DFT results

Formula & Symmetry & Case & Functional & Magnetic moment per atom [μB/atom] & observed \\
\hline
CeRuPO & P4/nmm & - & GGA-PBE & 0.25 & saturation moment per atom = 0.1075 μB (tetragonal ZrCuSiAs type, single crystal, along c, 2 K, SQUID magnetization) \\
WCoCuAl (110) & P4mm & slab thickness = 7.9 Å & r2SCAN+rVV10 & 0.29 & - \\
CoCu (11-20) & P-6m2 & slab thickness = 8.6 Å & optB86b-vdW & 0.77 & - \\
RhCo4 (110) & I4/m & slab thickness = 11.9 Å & RPBE & 1.58 & - \\